When Ne (solid, Fm-3m) at ambient pressure is measured, the density is 1.45 g/cm³. We ran HSE06+D3 on Ne (Im-3m) (at 2 GPa) and found that its density is 2.213 g/cm³. Experiment gives KMnF3 (Pnma) an ordered moment of 4.8 μB (for Mn, give or take 0.2, at 10 K, by neutron diffraction, on a powder). We ran HSE06 hybrid DFT on tetragonal potassium manganese fluoride (I4/mcm, No. 140) (+1.5% strain applied along the [001] axis) (remark: not the ground state) and found that its largest spin moment on one atom is 4.652 μB. We ran DFT (PBEsol) on Mn2NiPd (P4/nmm) (remark: not the ground state) and found that its Young's modulus (Hill average) is 198.6 GPa, its elastic constant C11 is 291.3 GPa, its elastic constant C12 is 81.56 GPa, its elastic constant C13 is 156.3 GPa, its elastic constant C33 is 235.4 GPa and its elastic constant C44 is 102.8 GPa. When BaScAgSe3 (P21/m) (-1.6% biaxial strain in the (001) plane) is calculated with SCAN0, the calculated band gap is 2.36 eV. We ran DFT (PBEsol) on Co3PdNi2 (P2/m) and found that its lowest optical phonon at the zone centre (negative if imaginary) is 109.3 cm⁻¹. When C18H12N4 (P-1) is calculated with BEEF-vdW, the calculated band gap is 1.54 eV. When Co2Cu3NiAl6 (Pm, No. 6) (+3% strain applied along the [001] axis) is calculated with PET-OMat-S (machine-learned potential), the energy relative to the unstrained cell is 6.042 meV/atom and the uniaxial stress, positive in tension is 5.177 GPa. When LaAuSnS3 (Cmcm, No. 63) is calculated with r2SCAN meta-GGA, the electron effective mass is 0.45 electron masses. As measured, unstrained Pd2Si (P-62m) has a band gap of 0 eV (a metal, no gap). When Fe2P-type palladium silicide (-1.5% strain applied along the [11-20] axis) is calculated with HSE06 hybrid DFT, the calculated band gap is 0.00 eV. When La6GaPb2 (Amm2, No. 38) is calculated with SevenNet-l3i5 (machine-learned potential) (remark: doubtful: it relaxed to a cell whose proportions differ from the given one's by over 8%), the bulk modulus is 39 GPa. We ran DFT (PBEsol) on Y2ScAlO6 (R-3, No. 148) and found that its onset of strong absorption (10 per μm) is 5.198 eV, its reflectance at 589 nm is 14.25 %, its refractive index at 589 nm is 2.213, its extinction coefficient at 589 nm is 0.000, its refractive index at 193 nm is 2.820 and its extinction coefficient at 193 nm is 0.998. When UNiGa5 (P4/mmm, No. 123) is calculated with HSE06 hybrid DFT (remark: not the ground state), the spin polarisation near the Fermi level is -10.59 % and the largest spin moment on one atom is 1.932 μB. We ran HSEsol on RhCu3Al6 (P3m1, No. 156) and found that its volume is 14.6 Å³ per atom. We ran DFT (PBEsol) on CaTl2Bi2 (I4/mmm, No. 139) (remark: without LO-TO splitting) and found that its highest zone-center phonon is 126 cm⁻¹. When Pd2CuPb (Pmmn, No. 59) is calculated with LDA (VWN), the density of states within about 0.4 eV of the Fermi level is 0.411 states/eV per atom. We ran r2SCAN meta-GGA on Rb2MgMnF6 (Fm-3m, No. 225) (AFM, alternating (111) planes) and found that its magnetic moment is 0.00 μB per atom. When Hf5Bi4 (I4/m, No. 87) (under biaxial strain of +1.6% in the (001) plane, other dimensions fixed) is calculated with r2SCAN meta-GGA, the mean distance to the nearest neighbour is 3.017 Å, the shortest distance from Hf to its first shell of neighbours is 2.999 Å and the longest distance from Hf to its first shell of neighbours is 3.851 Å. We ran r2SCAN meta-GGA on Lu2MoWN6 (R3, No. 146) and found that its lattice constant a is 5.478 Å, its lattice constant c is 14.12 Å, its density is 9.690 g/cm³ and its mean distance to the nearest neighbour is 1.948 Å. We ran MVS on KInSe (Cmcm) and found that its electron effective mass is 0.20 electron masses. When Mg3Hg2STe4 (R3m) (+1% uniaxial strain along [1-100]) is calculated with HSE06 hybrid DFT, the volume is 32.2 Å³ per atom. When MgZnHg2Te4 (I-42m, No. 121) (under biaxial strain of +3% in the (001) plane, other dimensions fixed) is calculated with r2SCAN meta-GGA, the calculated smallest direct gap is 0.593 eV. When Pd2AuTl (Fm-3m, No. 225) is calculated with SCAN, the density of states within about 0.4 eV of the Fermi level is 0.407 states/eV per atom. We ran r²SCAN-L on Cs2PbZn2S4 (C2/m, No. 12) ((001) in-plane biaxial strain of +0.8%) and found that its hole mass (harmonic mean over directions) is 1.294 m_e, its energy relative to the unstrained cell is 0.176 meV/atom and its mean in-plane stress, positive in tension is 0.552 GPa. When NaSeO4 (P-1) (on the lattice of NaSO4) is calculated with HSE06 hybrid DFT, the calculated smallest direct gap is 5.680 eV and the median energy of the optical transitions is 12.04 eV. When BePb4S3Se2 (I4/mmm) is calculated with HSE06 hybrid DFT, the density is 6.653 g/cm³, the mean distance to the nearest neighbour is 2.501 Å, the lattice constant a is 4.263 Å, the lattice constant c is 30.00 Å and the mean distance from the Be site to its 2 nearest neighbours is 2.042 Å. When MoRh5 (Cmmm) is calculated with WC, the density of states within about 0.2 eV of the Fermi level is 0.823 states/eV per atom. We ran DFT (PBEsol) on TaCoAgAl (F-43m) (on the lattice of TaRuAgAl) and found that its largest spin moment on one atom is 0.000 μB. When KTlCdSnTe4 (I222) is calculated with r2SCAN meta-GGA, the electron effective mass is 0.32 electron masses. We ran HSE06+BSE on HfTi2S4Se2 (P-3m1) (on the lattice of HfZr2S4Se2) and found that its binding energy of the lowest direct exciton is 0.151 eV, its energy of the lowest bright exciton is 0.934 eV and its onset of strong absorption (10 per μm) is 0.827 eV. We ran mBEEF on Fe2BiSbO8 (Immm) and found that its magnetic moment is 0.00 μB per atom. When Mg2AlBiO6 (R3, No. 146) is calculated with DFT (PBEsol), the volume is 10.7 Å³ per atom. When VMo2 (P21/m) is calculated with rMS-RPBEl (remark: doubtful: it includes the strain energy of another functional's geometry), the formation energy is -0.10 eV per atom.